Formula & Symmetry & System & Functional & Result & measured \\
\hline
zinc blende BN & - & -2.4% strain applied along the [110] axis & HSE & theoretical minimum direct band gap 10.18 eV & BN (hexagonal (layered), P63/mmc): smallest direct gap 6.42 eV (film, 300 K, photocurrent excitation spectroscopy) \\
CSi₃O₈ & C2/m, #12 & - & r2SCAN+D3(BJ) & V/N 8 Å^3/atom & - \\